Computed values

crystal	symmetry	method	theoretical Eg [eV]	experimental value
orthorhombic AlO(OH)	No. 31	r2SCAN0	9.4	-
triclinic RbGaSn2S6	No. 1	HSE06 hybrid DFT	3.0	-
γ-PtBi2	-	r2SCAN meta-GGA	0.0	band gap = 0 eV (trigonal layered, metallic, no gap)
delafossite CuScO2	No. 166	r2SCANh	3.3	optical gap = 3.88 eV (3-layer polytype, powder, UV-vis absorption spectra)
trigonal SrCo2TeO6	No. 163	r2SCAN+U	2.3	-
monoclinic Sb2Te2S	No. 6	r2SCAN+rVV10	0.7	-
tetragonal BaAl2Te4	No. 125	r2SCANh	2.5	-
orthorhombic BaTiO3	No. 20	r2SCAN+rVV10	2.5	BaTiO3 (P4mm): band gap = 3.1 eV (undoped, approximate)
tetragonal Cs2HgF4	No. 139	HSE06 hybrid DFT	3.7	-
tetragonal Sr2ZnO2Cl2	No. 139	HSE06 hybrid DFT	3.4	band gap = 3.66 eV (powder, 295 K, diffuse reflectance)
tetragonal CuCd2InSe4	No. 121	HSEsol	1.0	CuCd2InSe4 (alloy, F-43m): band gap = 1.05 eV
BaHfN2	P4/nmm	HSE06 hybrid DFT	2.3	band gap = 2.17 eV (polycrystal, optical absorption edge)
Cs4ThO4	C2/m	r2SCAN+rVV10	2.3	-
monoclinic LiLu2O3(OH)	No. 6	PBE0	6.3	-
tetragonal EuOF	No. 129	r2SCAN meta-GGA	0.1	-
K2CuBr2Cl2	Cmmm	r2SCAN+rVV10	1.0	-
spinel LiTi2O4	No. 227	r2SCAN+U	0.0	-
tetragonal Ca2SiP4	No. 122	DD-r2SCANH	1.4	-
Lu(OH)2Cl	P21/m	HSE06 hybrid DFT	6.4	-
W2SeS3	P-6m2	HSE06 hybrid DFT	1.4	-
trigonal LuMg2InTe5	No. 156	HSE06 hybrid DFT	0.5	-
MgCdBe2Te4	I-42m	HSE06 hybrid DFT	2.9	-
monoclinic BaBOF3	No. 9	DD-r2SCANH with spin-orbit coupling	12.0	-
monoclinic LiSrVO4	No. 9	HSE06 hybrid DFT	5.6	-
trigonal Be2(BO3)Br	No. 143	HSE06 hybrid DFT	5.6	-
trigonal U2N2Se	No. 164	DFT (PBE)	0.0	-
Mn2Co4GeSi	R-3m	r2SCAN meta-GGA	0.0	-
cubic SrPbKr2F6	No. 225	r2SCAN meta-GGA	3.7	-
chalcopyrite CuGaS2	-	HSE06 hybrid DFT	2.1	band gap = 2.5 eV (10 K, free-exciton photoluminescence)
triclinic W3Te2Br2	No. 2	HSE06 hybrid DFT	1.9	-
LaYO3	R-3	HSE06 hybrid DFT	5.5	-
tetragonal Lu2O2Te	No. 139	DFT (PBE)	0.7	-